Formula & Symmetry & System & Method & Calculated electronic band gap [eV] & experiment \\
\hline
YRhP & I41md & - & optB88-vdW & 0.00 & - \\
ScBN2 & #156 & (11-20) surface plane, 4.6 Å film & HSE & 2.22 & - \\
cadmium iodide (CdI2) & #164 & 2D slab, 2 layers & HSE06+D3 & 3.38 & CdI2 (P63mc): band gap = 3.2 eV (an indirect gap, at an unstated temperature, by optical absorption, on a single crystal) \\
corundum-type V2O3 & R-3c & - & OFR2 & 0.00 & V2O3 (C2/c): band gap = 0.6 eV (at an unstated temperature) \\
TaW6 & R-3 & (10-10) surface, 3.4 Å film & HSE & 0.00 & - \\
yttrium aluminum telluride (Y6AlTe2) & #189 & (10-10) surface plane, 21.3 Å film & HSE & 0.00 & - \\
Sr3IrO6 & C2/m & - & HSE & 1.60 & - \\
intermetallic LaPdBi2 & #129 & - & GGA-PBEsol & 0.00 & - \\
Sc4Te4Se & C2/m & (110) surface, 15.1 Å film & r²SCAN & 0.00 & - \\
intermetallic Ta4VMn5 & #123 & - & HSE & 0.00 & - \\
PbGeI4 & #12 & 2D slab, 3 layers & HSE & 2.83 & - \\
intermetallic Sc3AgIn2 & #164 & (10-10) surface plane, 4.3 Å film & HSEsol & 0.00 & - \\
LaZrSbO6 & #149 & (11-20) surface plane, 8.1 Å film & HSE & 4.29 & - \\
Mn3Ni2 & P4/mmm & - & HSEsol & 0.00 & - \\
fluorite-type PtSn2 & - & (110) surface plane, 9.1 Å film & HSE12s+SOC & 0.00 & - \\
intermetallic Nb5Cr4Fe & #123 & - & HSE & 0.00 & - \\
ScOBr & #59 & 2D slab, 3 layers & HSE06+D3(BJ) & 4.80 & - \\
Na10AsPO8Te2 & #115 & - & HSE & 3.47 & - \\
intermetallic Y3PtAu2In3 & #189 & - & HSE & 0.00 & - \\
barium molybdenum oxide (Ba2MoO4) & #139 & (001) surface plane, 6.7 Å film & LDA & 0.00 & - \\
intermetallic Sc5Co & #12 & (100) surface plane, 10.1 Å film & r²SCAN+rVV10 & 0.00 & - \\
BaMn2PAs & #107 & (100) surface plane, 3.8 Å film & r²SCAN & 0.00 & - \\
LaZnRhGe2 & I-4m2 & - & BEEF-vdW & 0.00 & - \\
In4Sn4BiSb3 & P-43m & - & HSE & 0.00 & - \\
UCuGe & P-6m2 & (11-20) surface, 6.1 Å film & r²SCAN & 0.00 & - \\
intermetallic Sc2Au4ZnGa & #166 & (11-20) surface plane, 6.9 Å film & HSE & 0.00 & - \\
intermetallic YHfNi2Al4 & #38 & (010) surface plane, 10.1 Å film & HISS & 0.00 & - \\
LaBrI2 & #63 & 2D slab, 1 layer & HSE06+D3 & 3.58 & - \\
Si & #12 & (001) surface plane, 12.5 Å film, hydrogen-capped & r²SCAN & 0.87 & bulk Si (diamond-type): band gap = 1.1 eV (indirect) \\
Ag3Sn & I4/mmm & - & HSE & 0.00 & Ag3Sn (Pmmn): band gap = 0 eV (a metal, no gap) \\
intermetallic Fe2Ir & #12 & (100) surface plane, 8.3 Å film & BEEF-vdW & 0.00 & - \\
GaBN2 & P3m1 & - & r²SCAN & 3.79 & - \\